Within a hybrid's calculation of manganese's light (HSE06 ΔSCF on r2SCAN+U's structure, scaled to measurement), ordered Mg0.75Zn0.25O (Pm-3m) (ion: Mn2+, site: Zn) is found to have a Mn²⁺ emission energy of 1.623 eV.